First-principles data

Task: estimate the PET-OMAD-S (machine-learned potential) result for Cu6ZnGa (P-6m2).
Answer: bulk modulus 137 GPa

Task: estimate the PBEsol result for ordered Ta0.5Nb0.5Pd3 (#187) (+2% biaxial strain parallel to (11-20), zero out-of-plane strain).
Answer: density of states within about 0.2 eV of the Fermi level 0.526 states/eV per atom, energy relative to the unstrained cell 18.65 meV/atom and mean in-plane stress, positive in tension 9.468 GPa

Task: estimate the HSE06 result for Ba2Cu2BiSb (#115) (remark: without LO-TO splitting).
Answer: highest zone-center phonon frequency 121 cm⁻¹

Task: estimate the Stillinger-Weber (force field) result for Cd3Zn3Se5Te (#156) (biaxial ε_∥ = -0.8%, (0001) plane).
Answer: energy relative to the unstrained cell 1.394 meV/atom and mean in-plane stress, positive in tension -1.075 GPa

Q: What does HSE06 give for BaAl2SnO6 (P4/mmm) (on the lattice of BaTi2SnO6)?
A: The calculated band gap is 0.00 eV.

Q: What does r2SCAN give for Zr2PtNiSi4 (#6) (+3% biaxial strain parallel to (100), zero out-of-plane strain)?
A: The mean distance to the nearest neighbour is 2.532 Å, the shortest distance from Ni to its first shell of neighbours is 2.406 Å and the longest distance from Ni to its first shell of neighbours is 2.566 Å.

Task: estimate the PBEsol+DMFT result for Mg3HfTi2Ag6 (#65) (uniaxially strained by -2% along [100]).
Answer: largest lasting moment of a d shell in the paramagnet 0.720 μB, largest instantaneous moment of a d shell 1.796 μB and mass enhancement of the quasiparticles 1.453

Q: What does PET-OMAD-S (machine-learned potential) give for Na2PtC6N6 (P-31m) (+0.5% biaxial strain in the (0001) plane)?
A: The volume is 17.4 Å³ per atom.

Task: estimate the v2-sregTM result for Zr2Ta2NbFe (#12) (remark: doubtful: the average over energy may be far from the value at the Fermi level itself, and can even change the other way).
Answer: density of states within about 0.2 eV of the Fermi level 0.860 states/eV per atom

Task: estimate the PBEsol+DMFT result for LiNi5 (#65).
Answer: largest lasting moment of a d shell in the paramagnet 0.336 μB, largest instantaneous moment of a d shell 1.023 μB and mass enhancement of the quasiparticles 2.288

Task: estimate the PBEsol result for PdHgF6 (#148).
Answer: shear modulus (Hill average) 11.83 GPa, Young's modulus (Hill average) 31.41 GPa, elastic constant C11 42.49 GPa, elastic constant C12 15.26 GPa and elastic constant C13 28.32 GPa

Task: estimate the PBEsol result for CdCoOS (#129).
Answer: formation energy -0.53 eV per atom

Q: What does PBEsol give for ordered TiSi0.75Ge0.25 (#10) (uniaxially strained by +4.5% along [100]) (remark: doubtful)?
A: The energy relative to the unstrained cell is 10.00 meV/atom.

Q: What does mTASK give for tungsten disulfide (WS2) (#187) (at p = 3 GPa)?
A: The hole mass (harmonic mean over directions) is 0.787 m_e.
In experiments on WS2 (single layer, P63/mmc), the hole mass is 0.39 m_e (monolayer, film, 300 K, parabolic fit of ARPES bands).

Task: estimate the LDA result for gold(III) bromide (AuBr3) (#166).
Answer: density of states within about 0.2 eV of the Fermi level 0.470 states/eV per atom and mean Fermi velocity 2.447 10⁵ m/s

Q: What does PBEsol give for YLuTa2N4O2 (#42)?
A: The mean electron effective mass is 0.43 electron masses.

Q: What does r2SCAN give for Ga2AlTe4 (Aem2) (remark: doubtful: it includes the strain energy of another functional's geometry)?
A: The energy relative to the I-42m order is 21.50 meV/atom.

Task: estimate the N12 result for Ca4CdPb2 (#166).
Answer: formation energy -0.33 eV per atom

Task: estimate the HSE06 result for MgNi5Sn (#123).
Answer: density of states within about 0.2 eV of the Fermi level 0.557 states/eV per atom, shear modulus (Hill average) 52.97 GPa, Young's modulus (Hill average) 141.0 GPa, elastic constant C11 164.3 GPa, elastic constant C12 125.0 GPa and elastic constant C13 116.7 GPa

Task: estimate the r2SCAN result for ZrScTi2Ni8Zn4 (I4/mmm).
Answer: density 7.697 g/cm³, mean distance to the nearest neighbour 2.537 Å, lattice constant a 5.912 Å, lattice constant c 11.89 Å and mean distance from the Zn site to its first shell of neighbours 2.674 Å

Task: estimate the optPBE-vdW result for RbCdInCl6 (#149).
Answer: shear modulus (Hill average) 6.75 GPa, Young's modulus (Hill average) 18.02 GPa, elastic constant C11 38.80 GPa, elastic constant C12 21.70 GPa and elastic constant C13 13.68 GPa

Task: estimate the r²SCAN+D3(BJ) result for nitrosyl chloride (NOCl) (#62).
Answer: formation energy -0.06 eV per atom

Task: estimate the HSE12s+SOC result for Sc6Bi2SbTe3 (C2/m) (-4.5% biaxial strain in the (001) plane, other dimensions held).
Answer: calculated band gap 0.00 eV

Q: What does r2SCAN give for ordered Cs0.5K0.5GeAs (#156)?
A: The median energy of the optical transitions is 3.549 eV.